Computed values

Y$_{5}$C$_{3}$P (Cm) / r²SCAN / volume: 21.7 Å^3/atom
Mn$_{4}$IrTe$_{5}$ (P6$_{3}$/mmc) / r²SCAN / volume: 23.4 Å^3/atom
BaSb$_{2}$F$_{12}$ (P-1) / r2SCAN+rVV10 / volume: 13.9 Å^3/atom
Pd2S3 (Pmmn) / rev-vdW-DF2 / volume: 21.3 Å^3/atom
MgCuZn$_{3}$ (P1) / PBEsol / volume: 14.5 Å^3/atom
Nb$_{2}$Cr$_{4}$C$_{3}$ (Pmma) / r²SCAN / volume: 11.8 Å^3/atom
FeO (C2/c) / r2SCAN+U / volume: 10.5 Å^3/atom; vs measured: FeO (R-3m): volume = 10.05 Å³/atom (10 K, diffraction)
BaAuGaSe$_{3}$ (P4/n) / r²SCAN / volume: 27.4 Å^3/atom